DFT results

Formula, Symmetry, Case, observed, Theory, Remark, Result
In2BiSb, P21/m, -0.75% biaxial strain in the (100) plane, -, DFT (PBEsol), -, cell parameter a 4.880 Å; unit-cell parameter b 4.837 Å; c 9.602 Å; density ρ 8.212 g/cm³; average nearest-neighbour interatomic distance 3.038 Å; min. Sb–1NN distance 3.016 Å
orthorhombic Mn4SSe2Te, Pmm2, P = 2 GPa, -, DFT (PBEsol), -, cell parameter a 4.011 Å; unit-cell parameter b 8.152 Å; c 5.704 Å; density ρ 4.784 g/cm³; average nearest-neighbour interatomic distance 2.421 Å; ⟨d⟩ from the Mn site to its 4 NNs 2.481 Å
In2Ga3P4As, Cm, -1% uniaxial strain along [100], -, HSE06 hybrid DFT, -, cell parameter a 13.16 Å; unit-cell parameter b 4.003 Å; c 9.838 Å; density ρ 4.669 g/cm³; average nearest-neighbour interatomic distance 2.407 Å; min. Ga–1NN distance 2.358 Å
monoclinic Mn3Fe2Co, Cm, -, -, DFT (PBEsol), -, cell parameter a 8.821 Å; unit-cell parameter b 2.756 Å; c 5.560 Å; density ρ 8.682 g/cm³; average nearest-neighbour interatomic distance 2.384 Å; angle between the a and c axes of the conventional cell 108.3 degrees
monoclinic CGeSi3, C2/m, P = 16 GPa, -, DFT (PBEsol), -, cell parameter a 10.97 Å; unit-cell parameter b 3.023 Å; c 9.243 Å; density ρ 4.042 g/cm³; average nearest-neighbour interatomic distance 1.970 Å; min. Ge–1NN distance 1.969 Å
D019 MoCo3, -, (0001) in-plane biaxial strain of -0.5%, "unstrained MoCo3 (κ, MgCd3 type, P63/mmc): a = 5.13, c = 4.119 Å", DFT (PBEsol), -, cell parameter a 5.014 Å; c 4.042 Å; density ρ 10.29 g/cm³; average nearest-neighbour interatomic distance 2.453 Å; min. Mo–1NN distance 2.508 Å; longest Mo–X distance (X = first-shell neighbor) 2.510 Å
orthorhombic Ta6V2Pd, Immm, -, -, r2SCAN meta-GGA, -, cell parameter a 3.294 Å; unit-cell parameter b 9.472 Å; c 9.604 Å; density ρ 14.34 g/cm³; average nearest-neighbour interatomic distance 2.749 Å; min. Ta–1NN distance 2.739 Å
hexagonal TiPdGe, P-62m, "ε_[0001] = +1.6%, uniaxial", "unstrained TiPdGe (P-62m): a = 6.603, c = 3.7 Å (293 K, diffraction)", r2SCAN meta-GGA, -, cell parameter a 6.556 Å; c 3.775 Å; density ρ 8.044 g/cm³; average nearest-neighbour interatomic distance 2.558 Å; min. Ti–1NN distance 2.713 Å; longest Ti–X distance (X = first-shell neighbor) 3.033 Å
orthorhombic Ba2SrY3Ag3Sn3, Imm2, (100) in-plane biaxial strain of +1%, -, r2SCAN meta-GGA, -, cell parameter a 5.447 Å; unit-cell parameter b 16.73 Å; c 7.857 Å; density ρ 6.071 g/cm³; average nearest-neighbour interatomic distance 3.299 Å; min. Sr–1NN distance 3.226 Å
tetragonal FePd4Zn, P4/mmm, -, -, DFT (PBEsol), not the ground state, cell parameter a 2.797 Å; c 10.63 Å; density ρ 10.92 g/cm³; average nearest-neighbour interatomic distance 2.587 Å; min. Fe–1NN distance 2.578 Å; longest Fe–X distance (X = first-shell neighbor) 2.797 Å
monoclinic C4H10N4O2, P21/c, -, "a = 4.883, b = 5.197 Å (single crystal, 295 K, single-crystal X-ray diffraction, on the paper's own axes)", HSE06+D3, -, cell parameter a 4.961 Å; unit-cell parameter b 4.988 Å; c 13.11 Å; density ρ 1.525 g/cm³; average nearest-neighbour interatomic distance 1.085 Å; angle between the a and c axes of the conventional cell 101.1 degrees
high-temperature barium metasilicate, -, P = 3 GPa, "BaSiO3 (P212121): a = 4.58, b = 5.611, c = 12.431 Å (XRD, on the paper's own axes); BaSiO3 (P212121) at ambient pressure: density 4.4 g/cm³", r2SCAN meta-GGA, -, cell parameter a 4.544 Å; unit-cell parameter b 5.559 Å; c 12.15 Å; density ρ 4.619 g/cm³; average nearest-neighbour interatomic distance 1.808 Å; min. Ba–1NN distance 2.587 Å
tetragonal BaMnAs2, I4/mmm, P = 1.5 GPa, -, DFT (PBEsol), -, cell parameter a 3.956 Å; c 23.23 Å; density ρ 6.251 g/cm³; average nearest-neighbour interatomic distance 2.739 Å; ⟨d⟩ from the Ba site to its 8 NNs 3.289 Å
orthorhombic Nb2Co2GeSi, Pmc21, -, -, r2SCAN meta-GGA, -, cell parameter a 3.677 Å; unit-cell parameter b 7.059 Å; c 6.263 Å; density ρ 8.262 g/cm³; average nearest-neighbour interatomic distance 2.405 Å
tetragonal Cu2Bi2O2SSe, P4mm, -, -, r2SCAN+D3(BJ), -, cell parameter a 3.877 Å; c 8.732 Å; density ρ 8.704 g/cm³; average nearest-neighbour interatomic distance 2.350 Å
trigonal Ba3SrNb2O9, P-3m1, "ε_[11-20] = +1.2%, uniaxial", -, r2SCAN meta-GGA, -, cell parameter a 5.967 Å; c 7.608 Å; density ρ 5.830 g/cm³; average nearest-neighbour interatomic distance 2.172 Å; min. Nb–1NN distance 1.891 Å; longest Nb–X distance (X = first-shell neighbor) 1.897 Å
tetragonal Sc4FeAl3, P4/mmm, -, -, r2SCAN meta-GGA, -, cell parameter a 3.238 Å; c 13.88 Å; density ρ 3.613 g/cm³; average nearest-neighbour interatomic distance 2.847 Å; min. Al–1NN distance 2.922 Å; longest Al–X distance (X = first-shell neighbor) 3.670 Å
Ir2SnPb7, Cm, -, -, r2SCAN meta-GGA, -, cell parameter a 9.410 Å; unit-cell parameter b 9.360 Å; c 5.988 Å; density ρ 12.30 g/cm³; average nearest-neighbour interatomic distance 2.836 Å; angle between the a and c axes of the conventional cell 90.38 degrees
tetragonal MgCo2Sn, P4/mmm, -, -, DFT (PBEsol), -, cell parameter a 4.171 Å; c 3.155 Å; density ρ 7.892 g/cm³; average nearest-neighbour interatomic distance 2.615 Å
tetragonal TaMo8, I4/mmm, P = 3 GPa, -, r2SCAN meta-GGA, -, cell parameter a 9.471 Å; c 3.159 Å; density ρ 11.12 g/cm³; average nearest-neighbour interatomic distance 2.711 Å; min. Mo–1NN distance 2.685 Å; longest Mo–X distance (X = first-shell neighbor) 2.760 Å
triclinic C9H8BrNO2, P-1, P = 8 GPa, "C9H8BrNO2 (P-1): a = 6.979, b = 7.412, c = 9.766 Å (single crystal, 296 K, single-crystal X-ray diffraction, on the paper's own axes)", HSE06+D3, -, cell parameter a 6.398 Å; unit-cell parameter b 6.081 Å; c 9.225 Å; density ρ 2.389 g/cm³; average nearest-neighbour interatomic distance 1.178 Å; min. H–1NN distance 1.072 Å
1T-palladium diselenide, -, "ε_[1-100] = +1%, uniaxial", "unstrained PdSe2 (distorted pyrite-type orthorhombic, Pbca): density 6.77 g/cm³", r2SCAN meta-GGA, -, cell parameter a 3.784 Å; c 5.002 Å; density ρ 7.124 g/cm³; average nearest-neighbour interatomic distance 2.528 Å; min. Se–1NN distance 2.528 Å; longest Se–X distance (X = first-shell neighbor) 2.536 Å
tetragonal CdCuTiSe4, I-4, -, -, r2SCAN meta-GGA, -, cell parameter a 5.625 Å; c 11.55 Å; density ρ 4.904 g/cm³; average nearest-neighbour interatomic distance 2.436 Å
rhombohedral KRuBi2O6, R3, -, -, DFT (PBEsol), -, cell parameter a 5.766 Å; c 15.64 Å; density ρ 7.235 g/cm³; average nearest-neighbour interatomic distance 2.083 Å; min. Bi–1NN distance 2.226 Å; longest Bi–X distance (X = first-shell neighbor) 2.440 Å